{"compound": "famatinite Cu3S4Sb", "space_group": "I-42m", "system": "W on the Sb site, 1 out of 4", "method": "PET-OMat-S (machine-learned potential)", "substitution energy [eV]": -0.65}
{"compound": "orthorhombic zinc monoantimonide", "method": "GGA-PBE", "remark": "doubtful: it includes the strain energy of another functional's geometry", "energy of formation [eV/atom]": 0.00, "lab value": "formation enthalpy = -15.8 kJ/mol (at 298 K, by drop solution calorimetry)"}